Calculated properties

Crystal & Symmetry & Case & Theory & Remark & Result & lab value \\
\hline
monoclinic HfO2 & P2_1/c & at the r2SCAN geometry & B3LYP & - & computed E_g^dir 6.08 eV & smallest direct gap 5.61 eV (monoclinic, powder, 300 K, diffuse reflectance) \\
InRbS2 & C2/c & - & vdW-DF2 & - & V/N 32 Å^3/atom & volume 29.33 Å³/atom (diffraction) \\
BaCuO5Tm2 & Pnma & - & r2SCAN+D4 & - & lattice parameter along the a axis 11.982 Å; unit-cell parameter b 5.582 Å; c lattice constant 7.021 Å & a = 12.101, b = 5.628, c = 7.079 Å (diffraction, on the paper's own axes) \\
ilmenite CoO3Ti & - & - & HSE06+D3 & D3 may have made this false & computed E_g^dir 3.72 eV & - \\
zircon-type YAsO4 & I41/amd & on the r2SCAN structure & LAK & - & computed E_g^dir 5.05 eV & - \\
ordered In0.5Al0.5P & I-42d & - & HSE06 & - & computed E_g^dir 2.35 eV & In0.5Al0.5P (alloy, F-43m): smallest direct gap 2.61 eV (film, 6e+17 carriers per cm³, p-type cladding layer in laser structure, photoreflectance) \\
NaV2O4 & C2/c & - & optB88-vdW & - & V/N 11 Å^3/atom & volume 11.58 Å³/atom (293 K, diffraction) \\
MoO7SeZn2 & P2_1 & at the r2SCAN geometry & G0W0 from r2SCAN, plus r2SCAN's shift by spin-orbit coupling & - & computed E_g^dir 6.25 eV & - \\